Calculated properties

Q: What does BLYP give for cubic Hf4BC3 (space group Pm-3m, cubic) ([111] axis strained uniaxially by +0.8%)?
A: The DOS within ~0.2 eV of E_F is 0.279 states/eV per atom, the strain energy per atom is 0.904 meV per atom and the uniaxial normal stress (compression negative) is 2.715 GPa.

Task: estimate the r²SCAN result for orthorhombic Mg2BiSbN4 (space group Pmn21, orthorhombic).
Answer: atomic volume 15.1 Å^3/atom

Task: estimate the EV93 result for tetragonal Sr4WSnO8 (space group P4/mmm, tetragonal) ([100] axis strained uniaxially by +3%).
Answer: DOS within ~0.4 eV of E_F 0.217 states/eV per atom

Task: estimate the r²SCAN result for rhombohedral BaNbP2 (space group R-3m, rhombohedral).
Answer: DOS within ~0.2 eV of E_F 0.612 states/eV per atom, average v_F 3.738 10⁵ m/s, shear modulus (VRH average) 52.73 GPa, Young's modulus E in the Hill approximation 131.4 GPa, stiffness matrix element C11 141.4 GPa and stiffness matrix element C12 39.68 GPa

Q: What does SevenNet-0+D3(BJ) (machine-learned potential) give for rhombohedral Sr2SeI2 (space group R-3m, rhombohedral)?
A: The bulk modulus B_0 is 17 GPa.

Q: What does HSEsol give for triclinic C10H8Cl2CuI2N2 (space group P-1, triclinic) (uniaxial ε_[100] = +1.5%, ε_⊥ = 0)?
A: The magnetic moment per atom is 0.04 Bohr magnetons per atom.

Task: estimate the r2SCANh result for monoclinic Cd4HgSTe4 (space group Cm, monoclinic).
Answer: calculated energy gap 1.15 eV

Task: estimate the GGA-PBEsol result for trigonal Mg6Rh2Pt (space group P-3m1, trigonal) (ε_biax = +2% in the (0001) plane, all other strains zero).
Answer: DOS within ~0.2 eV of E_F 0.315 states/eV per atom, strain energy per atom 8.643 meV per atom and average of the two in-plane principal stresses (tension taken as positive) 4.086 GPa

Task: estimate the SOGGA result for TaRu2Co (space group Pmm2).
Answer: DOS within ~0.2 eV of E_F 1.074 states/eV per atom

Task: estimate the r²SCAN result for monoclinic Hg3Cu7 (space group C2/m, monoclinic) ([001] axis strained uniaxially by -1.5%) (remark: doubtful).
Answer: strain energy per atom 1.238 meV per atom

Task: estimate the GGA-PBEsol result for monoclinic Mn2Pd3Ni (space group C2/m, monoclinic) ([010] axis strained uniaxially by -2.4%).
Answer: atomic volume 13.5 Å^3/atom

Task: estimate the GGA-PBEsol result for trigonal K2RuF6 (space group P-3m1, trigonal).
Answer: DOS within ~0.2 eV of E_F 0.823 states/eV per atom, spin polarization around the Fermi energy -100 %, shear modulus (VRH average) 10.83 GPa, Young's modulus E in the Hill approximation 28.80 GPa, stiffness matrix element C11 52.15 GPa and stiffness matrix element C12 23.07 GPa

Q: What does TASK give for cubic CH4 (space group I-43m, cubic) (external pressure of 0.5 GPa) (remark: doubtful)?
A: The directionally averaged hole effective mass (harmonic mean) is 2.067 mₑ.

Q: What does MS0 give for tetragonal Ir7Al (space group I4/mmm, tetragonal)?
A: The DOS within ~0.2 eV of E_F is 0.739 states/eV per atom.

Task: estimate the rVV10 result for triclinic Pb4Cd2O4BrCl3 (space group P1, triclinic) (+0.75% (010) biaxial strain).
Answer: calculated smallest direct gap 2.309 eV

Q: What does rev-vdW-DF2 give for orthorhombic W2MoGe2Si4 (space group Fmm2, orthorhombic) (under +4.5% shear between [001] and [100])?
A: The DOS within ~0.2 eV of E_F is 0.174 states/eV per atom, the strain energy per atom is 11.89 meV per atom and the τ_shear is 5.825 GPa.

Q: What does r2SCAN+D3(BJ) give for tetragonal V5Se2 (space group I4/mmm, tetragonal)?
A: The DOS within ~0.2 eV of E_F is 0.833 states/eV per atom, the stiffness matrix element C11 is 252.8 GPa, the stiffness matrix element C12 is 103.6 GPa, the stiffness matrix element C13 is 34.16 GPa, the stiffness matrix element C33 is 103.9 GPa and the stiffness matrix element C44 is -10.27 GPa.

Q: What does PET-OMat-S (machine-learned potential) give for rhombohedral Rh4Pt (space group R-3m, rhombohedral)?
A: The shear modulus (VRH average) is 121.2 GPa, the Young's modulus E in the Hill approximation is 312.0 GPa, the stiffness matrix element C11 is 424.6 GPa, the stiffness matrix element C12 is 165.7 GPa, the stiffness matrix element C13 is 143.9 GPa and the stiffness matrix element C33 is 437.5 GPa.

Task: estimate the SevenNet-l3i5 (machine-learned potential) result for RbLi2AsCl6 (space group R-3) (remark: without LO-TO splitting).
Answer: top zone-centre optical mode 311 1/cm

Q: What does HSE06 give for TiV2Co (space group Immm)?
A: The DOS within ~0.2 eV of E_F is 0.478 states/eV per atom and the average v_F is 4.591 10⁵ m/s.

Q: What does HSE06+D3(BJ) give for monoclinic C12H32N2S9 (space group C2, monoclinic)?
A: The minimum optical phonon frequency ω_min at the Γ point (imaginary modes negative) is 24.26 1/cm.

Q: What does MACE-MPA-0 (machine-learned potential) give for rhombohedral In5N3Sb2 (space group R3m, rhombohedral) (remark: without LO-TO splitting)?
A: The top zone-centre optical mode is 537 1/cm.

Task: estimate the HSE06 result for hexagonal WSi2 (space group P6222).
Answer: photon energy at which the absorption coefficient reaches 10 μm⁻¹ 1.501 eV, R(589 nm) 52.37 %, refractive index at 589 nm 5.852, extinction coefficient k at 589 nm 1.481, refractive index at 193 nm 2.778 and extinction coefficient k at 193 nm 3.790
Experimentally, WSi2 (C11b, I4/mmm) has a refractive index of 3.369 (single crystal, at 400 nm, along c, reflectivity and ellipsometry).

Q: What does r²SCAN give for rhombohedral VWZr2C4 (space group R-3m, rhombohedral)?
A: The DOS within ~0.2 eV of E_F is 0.377 states/eV per atom.

Task: estimate the MACE-MPA-0 (machine-learned potential) result for hexagonal CsCoCl3 (space group P63/mmc, hexagonal) (+1.5% (0001) biaxial strain).
Answer: atomic volume 29.1 Å^3/atom
Experiment gives unstrained CsCoCl3 (P63/mmc) a volume of 27.09 Å³/atom (diffraction).

Q: What does HSE06@PBE give for monoclinic SnSi4C5 (space group Cm, monoclinic)?
A: The calculated smallest direct gap is 2.230 eV.

Q: What does r²SCAN give for AlGaTeSSe (space group Pc) (+3.38% shear strain between [100] and [010])?
A: The average nearest-neighbor distance is 2.380 angstrom, the shortest Al–neighbor distance in the first coordination shell is 2.268 angstrom and the longest Al–neighbour distance in the first coordination sphere is 2.669 angstrom.

Q: What does rev-vdW-DF2 give for trigonal GeSeTe (space group P3m1, trigonal)?
A: The DOS within ~0.2 eV of E_F is 0.561 states/eV per atom and the average v_F is 9.482 10⁵ m/s.

Q: What does GGA-PBEsol give for tetragonal Cu2CdGeSe4 (uniaxial ε_[110] = +2.4%, ε_⊥ = 0)?
A: The strain energy per atom is 3.724 meV per atom and the uniaxial normal stress (compression negative) is 2.508 GPa.

Q: What does LDA give for tetragonal K2BaIrO4 (space group I-4m2, tetragonal) (remark: doubtful: it includes the strain energy of another functional's geometry)?
A: The E_form is -1.82 eV/atom.

Q: What does rev-vdW-DF2 give for rhombohedral P2S2Se (space group R-3m, rhombohedral)?
A: The stiffness matrix element C13 is 18.58 GPa, the stiffness matrix element C33 is 43.48 GPa, the stiffness matrix element C44 is 20.36 GPa and the Poisson's ratio (Hill) is 0.241.

Task: estimate the rev-vdW-DF2 result for SnSb2Te4 (space group R-3m) (-0.75% uniaxial strain along [1-100]).
Answer: strain energy per atom 0.291 meV per atom and uniaxial normal stress (compression negative) -0.390 GPa